Calculated properties

Ni3 Sn4 (space group No. 12) / BEEF-vdW / elastic stiffness coefficient c33 150 GPa / elastic stiffness coefficient c44 56.2 GPa / elastic stiffness coefficient c66 41.7 GPa
triclinic CuWO₄ / PBE+D3 / elastic stiffness coefficient c33 175 GPa / elastic stiffness coefficient c44 70.0 GPa / elastic stiffness coefficient c66 68.9 GPa
Al3 H3 Mn2 O14 Si3 (space group No. 11) / B3LYP / elastic stiffness coefficient c33 266 GPa / elastic stiffness coefficient c44 56.7 GPa / elastic stiffness coefficient c66 90.3 GPa
C15 NbCr₂ / revTPSS / elastic stiffness coefficient c33 324 GPa / elastic stiffness coefficient c44 75.4 GPa / elastic stiffness coefficient c66 75.4 GPa
yttrium iron garnet (Y₃Fe₅O₁₂) / HSE06+D3 / elastic stiffness coefficient c33 282 GPa / elastic stiffness coefficient c44 79.4 GPa / elastic stiffness coefficient c66 79.4 GPa; vs lab value: C44 76.4 GPa (garnet, single crystal, 298 K, adiabatic)
CsCl-type CsI / optB88-vdW / elastic stiffness coefficient c33 26.5 GPa / elastic stiffness coefficient c44 8.4 GPa / elastic stiffness coefficient c66 8.4 GPa; vs lab value: C44 8.25 GPa (single crystal, 4.2 K)
Cl1 Tl1 (space group No. 221) / B3LYP / elastic stiffness coefficient c33 38.6 GPa / elastic stiffness coefficient c44 2.6 GPa / elastic stiffness coefficient c66 2.6 GPa; vs lab value: C44 7.69 GPa (cubic, single crystal, 298 K)
cubic RbCaF₃ / optB86b-vdW / elastic stiffness coefficient c33 116 GPa / elastic stiffness coefficient c44 20.9 GPa / elastic stiffness coefficient c66 20.9 GPa
paraelectric SbSI (space group No. 62) / rVV10 / elastic stiffness coefficient c33 31.3 GPa / elastic stiffness coefficient c44 18.7 GPa / elastic stiffness coefficient c66 5.8 GPa
Sr(NO3)2 (space group Pa-3) / r2SCAN+D3 / elastic stiffness coefficient c33 51.1 GPa / elastic stiffness coefficient c44 20.8 GPa / elastic stiffness coefficient c66 20.8 GPa; vs lab value: C44 14.6 GPa (single crystal, 293 K, ultrasonic)
CuSiO₃·H₂O (space group No. 148) / HSEsol / elastic stiffness coefficient c33 186 GPa / elastic stiffness coefficient c44 46.4 GPa / elastic stiffness coefficient c66 45.6 GPa
cubic diamond (C) / B3LYP / elastic stiffness coefficient c33 1107 GPa / elastic stiffness coefficient c44 581 GPa / elastic stiffness coefficient c66 581 GPa; vs lab value: C44 578 GPa (diamond, single crystal, 298 K, adiabatic)
orthorhombic BeSiN₂ (space group No. 33) / PBE+D3 / elastic stiffness coefficient c33 524 GPa / elastic stiffness coefficient c44 158 GPa / elastic stiffness coefficient c66 185 GPa
LaNiO2 (space group P4/mmm) / vdW-DF3-opt2 / elastic stiffness coefficient c33 250 GPa / elastic stiffness coefficient c44 48.5 GPa / elastic stiffness coefficient c66 80.8 GPa
Ta4AlC3 (space group P63/mmc) / RPBE / elastic stiffness coefficient c33 363 GPa / elastic stiffness coefficient c44 166 GPa / elastic stiffness coefficient c66 141 GPa
wurtzite CdS / HSEsol / elastic stiffness coefficient c33 99.8 GPa / elastic stiffness coefficient c44 16.4 GPa / elastic stiffness coefficient c66 18.2 GPa; vs lab value: C33 94.8 GPa (greenockite, single crystal, 298 K, constant electric field), C44 14.9 GPa (hexagonal, single crystal, 298 K), C66 16.2 GPa (hexagonal, class 6mm)